[DFT-PBE] Mg2CdAs2 [P-4m2]: elastic constant C33 = 99.29 GPa, elastic constant C44 = 30.24 GPa
[PET-OMAD-S (machine-learned potential)] MoPt2 [Immm], (001) surface, 8.3 Å film: E_surf = 2.40 J/m2
[TASK] Hf3GeO8 [P-43m, cubic], point defect F_i[0], 24-atom host supercell: total spin magnetic moment of the cell = 1 Bohr magnetons, largest local spin magnetic moment μ_spin = 0.085 Bohr magnetons
[DFT-PBEsol] Al4N3P [P-43m, cubic], point defect H_i[0], relative to the pure elements, supercell of 64 atoms: formation energy = -0.23 eV
[PBE+D3(BJ)] α-Zn3P2 [P42/nmc], Ge substituting for P (site 3 of 3), 1 in 16: calculated energy of the lowest unoccupied state relative to the highest occupied state = 0.000 eV
[DFT (LDA)] cadmium indium aluminum oxide (CdInAlO4) [R3m, rhombohedral], point defect V_In[0], 28-atom host supercell: calculated widest gap in the density of states around EF = 1.138 eV, calculated energy of the lowest unoccupied state relative to the highest occupied state = 0.000 eV
[DFT-PBEsol] B2 MnNi [Pm-3m, cubic], (110)-oriented surface, film thickness 10.1 Å: E_surf = 2.00 J/m2
[DFT-PBE] ordered Mg0.5Cd0.5SnO3 [R3, rhombohedral], point defect Mg_Sn[0] (site 1 of 2), relative to the pure elements, supercell of 40 atoms: formation energy = 1.77 eV
[DFT (r2SCAN)] NiCu5 intermetallic [C2/m, monoclinic], (010)-oriented surface, film thickness 11.3 Å (remark: doubtful: it includes the strain energy of another functional's geometry): E_surf = 1.84 J/m2
[HSEsol] Ge4SSe3 [Pm]: calculated widest gap in the density of states around EF = 1.496 eV, calculated energy of the lowest unoccupied state relative to the highest occupied state = 1.496 eV; vs lab value: GeS0.25Se0.75 (alloy, Pnma): band gap 1.27 eV (nanostructure, diffuse reflectance)
[DFT-PBEsol] magnesium sulphide (MgS) [P63mc, hexagonal], (10-10)-oriented surface, film thickness 3.5 Å: E_surf = 0.47 J/m2
[CHGNet 0.3.0 (machine-learned potential)] Si3C [P3m1, trigonal]: mean atomic volume = 14.1 Å³/atom
[r2SCAN+D3(BJ)] MoW2S4Se2 [Cm, monoclinic]: orientationally averaged effective hole mass (harmonic average) = 0.739 m₀
[DFT-PBE] tantalum niobium vanadium nitride (TaNb2V3N6) [P-6, hexagonal]: N(E) within ~0.4 eV of EF = 0.247 states/eV per atom
[PBE+D3(BJ)] aluminum indium gallium arsenide (AlInGa4As6) [C222, orthorhombic]: mean atomic volume = 23.9 Å³/atom
[DFT-PBE] Co2ZrSi2 [I4/mmm], (100) surface, 5.6 Å film: work function φ = 4.19 eV
[PBE+D3] CuTe2Br, nanosheet: electron affinity (EA) = 4.22 eV
[hybrid DFT (HSE06)] Al6P5As [P-4m2, tetragonal]: calculated widest gap in the density of states around EF = 2.121 eV, calculated energy of the lowest unoccupied state relative to the highest occupied state = 2.121 eV
[DFT-PBEsol] ordered Ge0.125Si0.875 [R3, rhombohedral], point defect Bi_Ge, 1 out of 4 (remark: doubtful: it includes the strain energy of another functional's geometry): substitution energy E_sub = 1.07 eV
[DFT (r2SCAN)] o-hafnium dioxide [Pca21, orthorhombic], (100)-oriented surface, film thickness 10.4 Å: calculated band gap = 4.67 eV; vs lab value: bulk HfO2 (monoclinic, P21/c): band gap 5.7 eV
[PET-OMat-S (machine-learned potential)] Ag3Cd3Sn2 intermetallic [Pmm2, orthorhombic]: E_f = 0.02 eV per atom
[DFT (LDA)] indium gallium phosphide (In2GaP3) [Imm2, orthorhombic]: length of lattice vector a = 4.011 Å, b-axis length = 12.05 Å, unit cell dimension c = 5.700 Å, mass per unit volume = 4.727 g/cm3, mean nearest-neighbor separation = 2.401 Å, shortest interatomic distance = 2.336 Å
[PET-OMat-S (machine-learned potential)] bismuth manganese trioxide (BiMnO3) [R3c, rhombohedral]: mean atomic volume = 12.9 Å³/atom
[SevenNet-l3i5 (machine-learned potential)] ordered CuIn0.5Al0.5S2 [I-4, tetragonal], point defect Pb_Cu (site 1 of 2), 1 out of 8: substitution energy E_sub = 1.37 eV